Calculated properties

[DFT (r2SCAN)] w-boron nitride (P63mc): atomic volume = 5.9 A^3/atom; vs measured: BN (F-43m): volume 5.91 Å³/atom (diffraction)
[DFT (r2SCAN)] tetragonal Lu2Ba2O5 (P4/mmm): atomic volume = 17.2 A^3/atom
[r2SCAN+SOC] tetragonal MoZr5Si4 (P4/m): atomic volume = 17.9 A^3/atom
[DFT (r2SCAN)] orthorhombic MgPSe (Pmn21): atomic volume = 21.1 A^3/atom
[PET-OMAD-S (machine-learned potential)] tetragonal ZnPt2ScLa (I-4m2), (001) in-plane biaxial strain of -3%: atomic volume = 19.8 A^3/atom
[HISS] rhombohedral B2NP (R3m), (0001) in-plane biaxial strain of +1.5%: atomic volume = 8.8 A^3/atom
[DFT-PBEsol] monoclinic Cd4Mg2TeSSe4 (C2/m): atomic volume = 22.1 A^3/atom
[hybrid DFT (HSE06)] tetragonal CuAuCa4 (I422), (001) in-plane biaxial strain of +2%: atomic volume = 30.6 A^3/atom
[DFT (r2SCAN)] orthorhombic Ru2VTiN2 (Imm2): atomic volume = 11.2 A^3/atom
[DFT-PBEsol] rhombohedral BiLiTe2 (R-3m): atomic volume = 28.5 A^3/atom
[PET-MAD-S 1.6 (machine-learned potential)] tetragonal NbRhO4 (I41md): atomic volume = 11.2 A^3/atom
[mBEEF] orthorhombic AuV (Pmma): atomic volume = 14.7 A^3/atom